First-principles data

Ru₂ZrSi in Fm-3m; r2SCAN+rVV10; volume: 14.6 Å³ per atom
LuCuSi in P-6m2; r2SCAN meta-GGA; volume: 17.3 Å³ per atom [experiment: LuCuSi (P63/mmc): volume = 17.33 Å³/atom (diffraction)]
K₂RuSb₂ in Ibam; r2SCAN meta-GGA; volume: 34.9 Å³ per atom
double perovskite Ba₂ErRuO₆; r2SCAN meta-GGA; volume: 14.4 Å³ per atom
AgFeO2 in I-4m2; r2SCAN+U; volume: 15.2 Å³ per atom [experiment: AgFeO2 (R-3m): volume = 12.39 Å³/atom (diffraction)]
LaYS₄ in P2₁; r2SCAN+rVV10; volume: 21.5 Å³ per atom
Cs2MoBr4 in P4/mmm; r2SCAN+rVV10; volume: 35.9 Å³ per atom
RbTlTe in P31m; r2SCAN+rVV10; volume: 38.8 Å³ per atom
Y₂Fe₆Co₉Al₂ in R-3m; r2SCAN meta-GGA; volume: 13.3 Å³ per atom
MnO(OH)·H₂O in P2₁; r2SCAN meta-GGA; volume: 7.6 Å³ per atom
MnSbO₄ in I4₁md; DFT (PBE); volume: 11.5 Å³ per atom
Tl2AlF4 in I4/mmm; r2SCAN meta-GGA; volume: 16.8 Å³ per atom
KLa₂NbO₆ in C2/m; HSE06 hybrid DFT; volume: 15.8 Å³ per atom
NaLi₂As in P6₃/mmc; r2SCAN meta-GGA; volume: 19.4 Å³ per atom
YRuO₃ in Cmcm; r2SCAN meta-GGA; volume: 11.2 Å³ per atom
TiP (titanium phosphide) in P6₃/mmc; r2SCAN meta-GGA; volume: 15.5 Å³ per atom